DFT results

GGA-PBEsol gives Al₂PtLi (space group No. 225) an elastic constant C44 of 112.2 GPa, a νH of 0.282, a longitudinal sound velocity vl (polycrystalline) of 5.407 km/s, a transverse acoustic velocity vT in polycrystalline form of 2.980 km/s and a θD from the mean sound velocity of 412.7 K. GGA-PBEsol gives GaInN₂ (space group No. 115) (+2% equibiaxial strain in (110)) a compression modulus of 147 GPa. MACE-MPA-0 (machine-learned potential) gives CuPt-type AgPt a minimum optical phonon frequency ω_min at the Γ point (imaginary modes negative) of 66.89 cm-1. AM05 predicts that delafossite CuRhO2 (space group R-3m) has an electron effective mass m* of 0.53 m_0. optB88-vdW predicts that cubic BAs has a V/N of 14.0 Å3/atom. In experiments on BAs (F-43m), the volume is 13.63 Å³/atom (diffraction). r²SCAN gives AgIr (space group P4/mmm) an average DOS within approximately ±0.4 eV of the Fermi level of 0.930 states/eV per atom, a spin polarization ratio near the Fermi energy of -29.22 % and a maximum local spin moment of 0.931 Bohr magnetons. r²SCAN gives MoTiN (space group No. 109) a minimum optical phonon frequency ω_min at the Γ point (imaginary modes negative) of 118.7 cm-1. GGA-PBEsol predicts that ZnMgSSe (space group No. 25) (+2.4% (010) biaxial strain, out-of-plane dimension fixed) has an electron effective mass m* of 0.17 m_0.